According to MACE-MPA-0 (machine-learned potential), Hf2Ta3Nb2C7 (I4mm) (+2% biaxial strain in the (001) plane) has an E_strain of 20.94 meV per atom and an average of the two in-plane principal stresses (tension taken as positive) of 13.81 GPa.
According to DFT-PBEsol, In3Al2Sb5 (I-4m2) has a cell volume per atom of 32 A^3/atom.
According to DFT-PBE, In3N4Y (Cmmm) (+1.5% biaxial strain in the (100) plane, other dimensions held) has an E_strain of 6.689 meV per atom and an average of the two in-plane principal stresses (tension taken as positive) of 5.335 GPa.
According to HSE06@PBE, Cd2F6Sr (P-3m1) (on the lattice of SrCa2F6) has a computed VBM–CBM gap of 5.7 eV.
At the DFT-PBE level, a two-dimensional crystal of GaAs (gallium arsenide) shows a lowest zone-center optical phonon frequency (negative if imaginary) of -108.1 cm-1.
At the HSE06@PBE level, Sn2SiGeO8 (Immm) (-2.25% biaxial strain in the (001) plane) shows a computed VBM–CBM gap of 3.9 eV.
At the rev-vdW-DF2 level, AuBBrN (P3m1) shows a formation enthalpy of 0.7 eV per atom.
According to MACE-MPA-0 (machine-learned potential), C2NbV (P4/mmm) has a C44 of 142.6 GPa, an isotropic Poisson ratio (VRH) of 0.259, a polycrystalline P-wave velocity of 8.929 km s⁻¹, an aggregate shear-wave velocity VS of 5.093 km s⁻¹ and a Debye temperature from elastic constants of 775.0 K.
At the PET-OMat-S (machine-learned potential) level, Fe3Mn2Pd7 (Fmmm) (remark: not the ground state; without LO-TO splitting) shows a highest Γ-point phonon frequency of 226 cm-1.
At the PBE0 level, Ba3HfO9Ti2 (Cmmm) shows a computed VBM–CBM gap of 4.3 eV.
According to mBJ, tetragonal hafnia (+1% uniaxial strain along [001]) has a computed VBM–CBM gap of 6.4 eV. When unstrained HfO2 (phase not stated) is measured, the band gap is 5.8 eV (approximate value).
According to DFT-PBE, Au2O3 (auric oxide) (Fdd2) has a bulk modulus K of 83 GPa.
According to DFT-PBE, MoSe3TeTi (P3m1) has a mean density of states in a window of roughly ±0.2 eV centred on EF of 0.308 states/eV per atom.
According to DFT-PBE, Co25Y4Zr (Cmmm) has a formation enthalpy of -0.1 eV per atom.
At the MACE-MPA-0 (machine-learned potential) level, AlGa5P3Sb3 (P3m1) shows a cell volume per atom of 25 A^3/atom.
According to PET-OMat-S (machine-learned potential), ordered Hg0.5Zn0.5Se (R3m) (-2% biaxial strain in the (0001) plane) (remark: without LO-TO splitting) has a highest Γ-point phonon frequency of 197 cm-1.
According to DFT (LDA), LaAlO3 (Imma) (at 9 GPa) has a cell volume per atom of 10 A^3/atom. As measured, LaAlO3 (Pm-3m) at ambient pressure has a volume of 11.08 Å³/atom (diffraction).
According to DFT-r2SCAN, Cd3Y (Fm-3m) (at 2 GPa) has a lowest zone-center optical phonon frequency (negative if imaginary) of 103.3 cm-1.
According to DFT-PBEsol, PbSi14Sn (P-42m) has a formation enthalpy of 0.1 eV per atom.
According to revTPSS, ZnTiO3 (zinc metatitanate) (C2/m) (remark: doubtful: it includes the strain energy of another functional's geometry) has a formation enthalpy of -2.2 eV per atom. When ZnTiO3 (R-3) is measured, the formation enthalpy is -309.1 kcal/mol (298 K).
At the GLLB-SC level, Mo2Se3Te5W2 (P3m1) shows a computed min. direct gap of 0.517 eV.
According to PW91, Cu2GaInSe4 (I-4) (+4.5% shear strain between [001] and [100]) (remark: doubtful: it includes the strain energy of another functional's geometry) has an E_strain of 5.046 meV per atom.
At the DFT-r2SCAN level, GeSiW (Ibam) (+1.2% uniaxial strain along [010]) shows an a-axis length of 7.972 Å, a unit-cell parameter b of 9.379 Å, a cell length c of 4.613 Å, a ρ of 10.96 g/cm3, a mean nearest-neighbor separation of 2.614 Å and a smallest first-neighbour distance of silicon of 2.613 Å.
According to PET-OMAD-S (machine-learned potential), Cd3Se2SnTe2 (C2/m) has a formation enthalpy of -0.4 eV per atom.
At the WC level, Li2O (lithium oxide) (Fm-3m) shows a computed min. direct gap of 5.323 eV.
At the DFT-PBEsol level, Ba2ZrTaO6 (P4/mmm) (+2% uniaxial strain along [100]) shows a cell volume per atom of 14 A^3/atom.
At the EAM (force field) level, Cu5Ni (P4/mmm) shows a cell volume per atom of 12 A^3/atom.
At the PET-OMat-S (machine-learned potential) level, As4CMoV4 (P3m1) shows a formation enthalpy of -0.3 eV per atom.
According to DFT-r2SCAN, Al2As4GaSc (I4/mmm) has a formation enthalpy of -0.5 eV per atom.
According to DFT-PBEsol, BaPbSn2O6 (P4/mmm) has an electron band mass of 0.23 mₑ.
According to DFT-HSE06, ordered TlCl0.5I0.5 (Amm2) (-4.5% uniaxial strain along [100]) has a computed min. direct gap of 2.432 eV.
At the SevenNet-0 (machine-learned potential) level, AgCl2Li (R-3m) shows a cell volume per atom of 23 A^3/atom.